Calculated properties

Li<sub>4</sub>SnSiAs<sub>4</sub> [Amm2] | PBE+D3(BJ) | volume 20.0 A^3/atom
In<sub>3</sub>AlP<sub>4</sub> [R3m] | GGA-PBEsol | lattice parameter a 4.084 Å | unit-cell parameter c 40.04 Å | mass density 4.267 g/cm^3 | average nearest-neighbor distance ⟨d<sub>NN</sub>⟩ 2.472 Å | shortest P–X distance (X in the first shell) 2.358 Å | largest P–ligand distance in the first coordination shell 2.556 Å
V<sub>2</sub>Nb<sub>3</sub>Ta<sub>2</sub>C<sub>7</sub> [R3m] | PET-OMat-S (machine-learned potential) | single-crystal elastic constant C44 205.2 GPa | Hill-averaged Poisson ratio 0.245 | longitudinal sound speed in the polycrystalline material 7.585 km/s | transverse elastic wave velocity in the polycrystal 4.410 km/s | elastic Debye temperature θ<sub>D</sub> 660.9 K
Ni<sub>2</sub>Ga<sub>3</sub> [P-3m1] | r²SCAN | density of states within about 0.2 eV of the Fermi energy 0.260 states/eV per atom
Zr<sub>3</sub>Mn<sub>3</sub>Sn<sub>2</sub> [P-6m2] | GGA-PBEsol | density of states within about 0.2 eV of the Fermi energy 0.964 states/eV per atom | spin polarization around the Fermi energy -12.29 % | highest spin magnetic moment among all atomic sites 3.268 μB
thallium indium disulfide-III | GGA-PBEsol | volume 23.3 A^3/atom [measured: volume = 23.43 Å³/atom (diffraction)]
CaNi2Si2 [I4/mmm] | vdW-DF-cx | volume 15.0 A^3/atom
α-copper indium diselenide, -0.5% equibiaxial strain in (001) | GGA-PBEsol | volume 24.0 A^3/atom [measured: unstrained CuInSe2 (I-42d): volume = 24.29 Å³/atom (diffraction)]
TiTa<sub>2</sub>C<sub>3</sub> [P-3m1], lattice parameters set to HfTa<sub>2</sub>C<sub>3</sub> values | r²SCAN | density of states within about 0.2 eV of the Fermi energy 0.317 states/eV per atom
molybdenum disulphide, 2D form, ε = +1% along the shortest lattice translation, zero transverse strain | Stillinger-Weber (force field) (remark: without LO-TO splitting) | top zone-centre optical mode 506 1/cm
AgInCl₄ [C2/m], -0.75% biaxial strain in the (100) plane | LDA (remark: without LO-TO splitting) | top zone-centre optical mode 294 1/cm
TaNb<sub>3</sub>P<sub>4</sub> [Pmm2], -1.2% equibiaxial strain in (010) | GGA-PBEsol | energy difference ΔE with respect to the unstrained lattice 5.073 meV per atom | average in-plane normal stress (+ tensile, − compressive) -4.166 GPa
iron monophosphide [F-43m] | GGA-PBE | density of states within about 0.2 eV of the Fermi energy 0.725 states/eV per atom | average v<sub>F</sub> 3.692 10⁵ m/s
TiSSe, 2D form, uniaxially strained in-plane by -1.2%, normal to a shortest lattice vector | r²SCAN | work function Φ 5.59 eV
HfSiC2 [P63mc] | LDA | volume 12.7 A^3/atom
MgZnO<sub>2</sub> [R3m], -1.5% equibiaxial strain in (10-10) | rigid-ion Morse (force field) (remark: without LO-TO splitting) | top zone-centre optical mode 658 1/cm
Pt<sub>3</sub>Au<sub>2</sub>CuSn<sub>6</sub> [P-3m1] | rSCAN | volume 20.8 A^3/atom
Ta<sub>4</sub>WHf<sub>2</sub>C<sub>7</sub> [Cm] | r²SCAN | density of states within about 0.4 eV of the Fermi energy 0.255 states/eV per atom
hexagonal lanthana [P-3m1], uniaxial strain ε = +3% along [11-20] | GGA-PBEsol | minimum optical phonon frequency ω<sub>min</sub> at the Γ point (imaginary modes negative) 103.6 1/cm
Au2Na [Fd-3m] | GGA-PBE | volume 20.8 A^3/atom [measured: volume = 20.16 Å³/atom (diffraction)]
PbSi5N8 [Pm] | GFN1-xTB (tight binding) (remark: without LO-TO splitting) | top zone-centre optical mode 968 1/cm
CaF2-type platinum dialuminide | GGA-PBE | density of states within about 0.2 eV of the Fermi energy 0.398 states/eV per atom | average v<sub>F</sub> 9.962 10⁵ m/s | G<sub>H</sub> 37.61 GPa | VRH-averaged elastic modulus E 102.3 GPa | single-crystal elastic constant C11 165.3 GPa | single-crystal elastic constant C12 100.3 GPa
gadolinium oxytelluride [I4/mmm] | GGA-PBEsol | volume 19.2 A^3/atom [measured: volume = 19.67 Å³/atom (diffraction)]
In<sub>4</sub>Te<sub>2</sub>SeS [P3m1], uniaxial strain ε = +0.5% along [11-20] | PBE+D3(BJ) | lattice parameter a 4.147 Å | unit-cell parameter c 16.68 Å | mass density 5.500 g/cm^3 | average nearest-neighbor distance ⟨d<sub>NN</sub>⟩ 2.715 Å | shortest Te–X distance (X in the first shell) 2.810 Å | largest Te–ligand distance in the first coordination shell 2.815 Å